Calculated properties

Si2CGe (Cm) by DFT-PBEsol -> calculated Eg 0.0 eV
LaPdIn4Ga2 (P4/mmm) by SCAN+rVV10 (remark: doubtful: it includes the strain energy of another functional's geometry) -> formation enthalpy -0.6 eV/atom
zinc diarsenide (Pna2_1) by DFT-PBEsol -> atomic volume 23 A^3/atom; vs observed: ZnAs2 (P21/c): volume = 23.29 Å³/atom (diffraction)
Ag3CuBr8 (R-3m), at p = 2 GPa by GFN1-xTB (tight binding) -> atomic volume 25 A^3/atom
MnTiVSe4 (Cm), parallel magnetic moments by mBEEF -> net magnetic moment μ 0.6 μB/atom
FePt2Zn (Pmmm), 120-degree spiral spin configuration by DFT-PBEsol -> D(E) averaged from about 0.4 eV below to about 0.4 eV above EF 0.841 states/eV per atom, largest on-site spin moment 2.999 μ_B, total energy with respect to the ferromagnetically initialised state 115.5 meV per Fe atom
LuMn2Sn2 (I4/mmm) by DFT-PBEsol (remark: not the ground state) -> atomic volume 19 A^3/atom
zinc-blende Si0.5Sn0.5, (111)-plane biaxial strain: +0.75% by DFT-PBEsol -> strain energy 1.218 meV atom⁻¹, average in-plane normal stress (+ tensile, − compressive) 1.033 GPa
Fe2AgMg3 (P4/mmm) by DFT-r2SCAN -> net magnetic moment μ 0.9 μB/atom
Mn5FeCo6 (Cmmm) by PBEsol+DMFT -> largest screened d-shell local moment in the paramagnetic phase 3.264 μ_B, maximum instantaneous local moment of a d shell 3.487 μ_B
CsTlNaYCl6 (F-43m) by optB88-vdW -> formation enthalpy -2.2 eV/atom
O2BrF (Cc) by HSE06+D3 (remark: doubtful: two programs disagree under rev-vdW-DF2) -> hole conductivity effective mass (directional harmonic mean) 1.854 m_e